DFT results

compound & space group & system & theory & remark & result & measured \\
\hline
Hg$_5$CdTe$_6$ & C2, #5 & - & DFT-PBE & - & m$_e$* 0.28 m0 & - \\
ordered Sn$_{0.125}$Si$_{0.875}$ & P-43m, #215 & uniaxially strained by +1% along [110] & DFT-PBEsol & - & volume 22 Å³/atom & - \\
Au$_6$BSi$_2$ & P-62m, #189 & - & SevenNet-0 (machine-learned potential) & - & lowest zone-center optical phonon frequency (negative if imaginary) -64.66 cm⁻¹ & - \\
Ni$_2$PdTiSi$_4$ & Pm, #6 & - & DFT-PBEsol & - & density of states within about 0.2 eV of the Fermi energy 0.575 states/eV per atom & - \\
Al$_3$Pt$_3$BC & Amm2, #38 & - & PET-OMat-S (machine-learned potential) & without LO-TO splitting & highest optical phonon frequency at Γ 594 cm⁻¹ & - \\
Zr$_2$PbBaO$_6$ & I-42m, #121 & - & DFT (LDA) & doubtful & m$_e$* 0.47 m0 & - \\
cubic perovskite RuBaO$_3$ & Pm-3m, #221 & - & optB86b-vdW & doubtful & density of states within about 0.2 eV of the Fermi energy 0.669 states/eV per atom; maximum site-projected spin moment 0.840 Bohr magnetons & - \\
cubic TiCaO$_3$ & Pm-3m, #221 & - & DFT-PBE & - & volume 12 Å³/atom & TiCaO3 (Pnma): volume 11.17 Å³/atom (diffraction) \\
VLa$_3$O$_6$ & Cmc2$_1$, #36 & - & PBE+U & - & formation energy from the elements -3.5 eV per atom & - \\
TiBiO$_3$ & Pm-3m, #221 & - & PET-OMat-S (machine-learned potential) & - & bulk modulus 179 GPa & - \\
ordered Mg$_{0.5}$Zn$_{0.5}$O & Pmn2$_1$, #31 & +1.6% (001) biaxial strain, out-of-plane dimension fixed & DFT-PBE & - & theoretical energy band gap 1.7 eV & Mg0.5Zn0.5O (alloy): band gap 4.5 eV (film, metastable solid solution) \\
Y$_2$LuLaO$_6$ & Pm, #6 & uniaxially strained by -3% along [010] & DFT-PBEsol & doubtful & harmonic average of the effective mass of holes over crystal directions 1.107 m0 & - \\
Ni6GeSi2 & P-6 & at 9 GPa & PET-OMAD-S (machine-learned potential) & - & volume 10 Å³/atom & - \\
Ga$_3$PNSb & Imm2, #44 & - & PET-OMat-S (machine-learned potential) & - & volume 20 Å³/atom & - \\
MoNiSi & F-43m & on the lattice of MoIrSi & DFT-PBEsol & - & density of states within about 0.2 eV of the Fermi energy 0.838 states/eV per atom; average v$_F$ 1.622 10⁵ m/s; spin polarisation near the Fermi level 41.95 %; maximum site-projected spin moment 1.220 Bohr magnetons & - \\
SiGe5N8 & Cc & -0.8% biaxial strain in the (001) plane & DFT (r2SCAN) & - & m$_e$* 0.31 m0 & - \\
MgO & Fm-3m & +3% biaxial strain in the (111) plane, other dimensions held & GW (G0W0 from PBE) & - & theoretical minimum vertical band gap 6.347 eV & unstrained MgO (rocksalt, Fm-3m): band gap 7.5 eV (approximate value) \\
GaZn$_2$AgS$_4$ & Pmn2$_1$, #31 & - & SevenNet-l3i5 (machine-learned potential) & - & bulk modulus 64 GPa & - \\
antifluorite Ir$_2$P & - & - & DFT-PBEsol & - & formation energy from the elements -0.4 eV per atom & - \\
Sn$_8$S$_2$Se$_3$Te$_3$ & Pmm2, #25 & (010)-plane biaxial strain: -2% & DFT-PBE & - & volume 29 Å³/atom & - \\
Zr$_2$SnBaO$_6$ & P4/mmm, #123 & - & DFT-PBEsol & - & mass density 6.177 g/cm^3; mean nearest-neighbour distance 2.244 Å; a-axis length 4.158 Å; c 8.310 Å; avg. NN distance at the Zr site (6 neighbors) 2.079 Å & - \\
NiSi & Pmmn, #59 & (100)-plane biaxial strain: +2.4% & SCAN & - & density of states within about 0.2 eV of the Fermi energy 0.253 states/eV per atom; average v$_F$ 5.917 10⁵ m/s & - \\
Mn$_4$LiNaS$_8$ & F-43m, #216 & - & MACE-MPA-0 (machine-learned potential) & - & volume 18 Å³/atom & - \\
Ti$_2$ZrBa$_3$O$_9$ & Pmm2, #25 & pressure: 5 GPa & DFT-PBEsol & - & volume 13 Å³/atom & - \\
Al$_2$GaInO$_6$ & P-3m1, #164 & - & DFT-PBEsol & - & harmonic average of the effective mass of holes over crystal directions 1.440 m0 & - \\
AlBN2 & P-6m2 & at 2 GPa & PBEsol0 & - & theoretical minimum vertical band gap 4.052 eV & - \\
SnZrPb$_2$O$_6$ & P4/mmm, #123 & - & PBE0@PBE & - & theoretical energy band gap 4.2 eV & - \\
wurtzite CdTe & P6$_3$mc, #186 & - & MACE-MPA-0 (machine-learned potential) & - & second-order elastic constant C$_{44}$ 9.92 GPa; ν (Hill average) 0.342; polycrystalline longitudinal sound velocity 3.002 km/s; aggregate shear-wave velocity V$_S$ 1.472 km/s; Θ$_D$ (elastic) 147.9 K & CdTe (sphalerite, F-43m): Debye temperature 163 K (0 K); CdTe (zincblende, F-43m): Poisson's ratio 0.41, longitudinal speed of sound 3.4 km/s (300 K), transverse speed of sound 1.7 km/s (300 K) \\
MoReSe$_4$ & P2$_1$/m, #11 & - & PBE+D3(BJ) & - & avg. NN distance at the Re site (8 neighbors) 2.603 Å & - \\
h-ScN & - & - & DFT-PBE & - & volume 14 Å³/atom & ScN (Fm-3m): volume 10.94 Å³/atom (diffraction) \\
bcc Fe & Im-3m, #229 & - & DFT-PBE & - & magnetization M 2.3 μB/atom & saturation moment per atom 2.22 μB (ground state) \\
Fe3PtNi4 & P4/mmm & +0.5% uniaxial strain along [001] & EAM (force field) & - & volume 11 Å³/atom & - \\